Computed values

Within a calculation of effective masses (r²SCAN on HSE06's structure, without spin-orbit coupling), ilmenite cadmium metastannate (R-3, No. 148) is found to have an average hole effective mass of 3.89 m_e, a DOS effective mass of electrons m_de of 0.21 m_e, a m*_e along the lightest axis of 0.21 m_e, a maximum directional electron effective mass of 0.22 m_e, an energy separation to the next conduction band at the CBM of 4.55 eV and a valence-band DOS effective mass of 15.54 m_e.
Within r²SCAN+rVV10, averaged at 300 K, RbCl3 (R-3m, No. 166) is found to have an average hole effective mass of 4.26 m_e.
Within r²SCAN, averaged at 300 K, LiBa2Fe2N3 (C2/c, No. 15) is found to have an average hole effective mass of 0.95 m_e.
Sr3Mg2Cu2P4 (P-3m1, No. 164) was studied in PBE, averaged at 300 K, where its average hole effective mass equals 0.34 m_e.
NaCuZrS3 (Cmcm, No. 63) was studied in r²SCAN, averaged at 300 K, where its average hole effective mass equals 0.68 m_e.
LiPH2Se2 (C2/m, No. 12) was studied in r²SCAN+D4, averaged at 300 K, where its average hole effective mass equals 1.05 m_e.
Within r²SCAN+rVV10, averaged at 300 K, Sr2ZnO2Br2 (I4/mmm, No. 139) is found to have an average hole effective mass of 0.74 m_e.
Within r²SCAN, averaged at 300 K, SrInGaP2 (P63mc, No. 186) is found to have an average hole effective mass of 0.19 m_e.
Li2SrNb2O7 (I4/mmm) was studied in a calculation of effective masses (r²SCAN on HSE06's structure, without spin-orbit coupling), where its average hole effective mass equals 3.08 m_e, its DOS effective mass of electrons m_de equals 1.22 m_e, its m*_e along the lightest axis equals 0.31 m_e, its energy separation to the next conduction band at the CBM equals 0.09 eV, its valence-band DOS effective mass equals 4.37 m_e and its smallest principal effective mass of holes equals 2.40 m_e.
Within a calculation of effective masses (r²SCAN on HSE06's structure, without spin-orbit coupling), Cu2ZnSnSe3S (P1, No. 1) is found to have an average hole effective mass of 0.71 m_e, a DOS effective mass of electrons m_de of 0.07 m_e, a m*_e along the lightest axis of 0.08 m_e, a maximum directional electron effective mass of 0.09 m_e, an energy separation to the next conduction band at the CBM of 1.79 eV and a valence-band DOS effective mass of 0.94 m_e.
GaSbSe (P3m1, No. 156) was studied in r²SCAN+rVV10, averaged at 300 K, where its average hole effective mass equals 0.34 m_e.
calcium tellurate (Pbcn, No. 60) was studied in r²SCAN, averaged at 300 K, where its average hole effective mass equals 5.11 m_e.
Within r²SCAN, averaged at 300 K, LuTeCl (Pmmn) is found to have an average hole effective mass of 0.43 m_e.
NaSbI4 (C2/m, No. 12) was studied in r²SCAN, averaged at 300 K, where its average hole effective mass equals 1.68 m_e.
Ba2BiSbO6 (R-3, No. 148) was studied in r²SCAN, averaged at 300 K, where its average hole effective mass equals 0.81 m_e.
Within a calculation of effective masses (r²SCAN on HSE06's structure, without spin-orbit coupling), clinopyroxene CaZnGe2O6 is found to have an average hole effective mass of 4.89 m_e, a DOS effective mass of electrons m_de of 0.36 m_e, a m*_e along the lightest axis of 0.35 m_e, a maximum directional electron effective mass of 0.38 m_e, an energy separation to the next conduction band at the CBM of 2.39 eV and a valence-band DOS effective mass of 8.07 m_e.
Within a calculation of effective masses (r²SCAN on HSE06's structure, without spin-orbit coupling), ZnInPS (Pmn21, No. 31) is found to have an average hole effective mass of 0.34 m_e, a DOS effective mass of electrons m_de of 0.13 m_e, a m*_e along the lightest axis of 0.14 m_e, a maximum directional electron effective mass of 0.14 m_e, an energy separation to the next conduction band at the CBM of 0.85 eV and a valence-band DOS effective mass of 0.83 m_e.
CaCd2As2 (P-3m1, No. 164) was studied in r²SCAN+rVV10, averaged at 300 K, where its average hole effective mass equals 0.38 m_e.
SrCd2Sb2 (P-3m1) was studied in r²SCAN, averaged at 300 K, where its average hole effective mass equals 0.30 m_e.
GaCrO3 (R3c, No. 161) was studied in r²SCAN+U+rVV10, averaged at 300 K, where its average hole effective mass equals 3.02 m_e.
Within r²SCAN, averaged at 300 K, NaAuF2 (R-3m, No. 166) is found to have an average hole effective mass of 0.94 m_e.
Within r²SCAN+rVV10, averaged at 300 K, AgHgScI6 (P312) is found to have an average hole effective mass of 0.63 m_e.
Within a calculation of effective masses (r²SCAN on HSE06's structure, without spin-orbit coupling), Zn3SeS2 (Cmc21, No. 36) is found to have an average hole effective mass of 0.65 m_e, a DOS effective mass of electrons m_de of 0.174 m_e, a m*_e along the lightest axis of 0.163 m_e, a maximum directional electron effective mass of 0.189 m_e, an energy separation to the next conduction band at the CBM of 0.89 eV and a valence-band DOS effective mass of 1.076 m_e.
Within r²SCAN, averaged at 300 K, LaAcO2Te (Cmcm, No. 63) is found to have an average hole effective mass of 0.61 m_e.
Within r²SCAN, averaged at 300 K, ε-gallium selenide is found to have an average hole effective mass of 0.34 m_e. As measured, GaSe (P-6m2) has a hole mass of 1.1 m_e (epsilon (AB stacking), in the basal plane, 85 K, ARPES).
Within r²SCAN, averaged at 300 K, β-Zr2N2S is found to have an average hole effective mass of 0.51 m_e.
Cu3VSe2S2 (Cmm2) was studied in r²SCAN, averaged at 300 K, where its average hole effective mass equals 0.83 m_e.
Within r²SCAN+rVV10, averaged at 300 K, CaIn2Te4 (Cccm, No. 66) is found to have an average hole effective mass of 0.55 m_e.
Within a calculation of effective masses (r²SCAN on HSE06's structure, without spin-orbit coupling), Tl3NbO4 (Imm2, No. 44) is found to have an average hole effective mass of 1.27 m_e, a DOS effective mass of electrons m_de of 2.04 m_e, a m*_e along the lightest axis of 0.55 m_e, a maximum directional electron effective mass of 2.39 m_e, an energy separation to the next conduction band at the CBM of 1.23 eV and a valence-band DOS effective mass of 2.19 m_e.
Within r²SCAN+rVV10, averaged at 300 K, BaAg2Se2 (Pnma, No. 62) is found to have an average hole effective mass of 0.57 m_e.
Li2CdGeO4 (I-4) was studied in r²SCAN, averaged at 300 K, where its average hole effective mass equals 2.95 m_e.
Within r²SCAN, averaged at 300 K, Ba2Mn2SbAsF2 (Pmma, No. 51) is found to have an average hole effective mass of 0.68 m_e.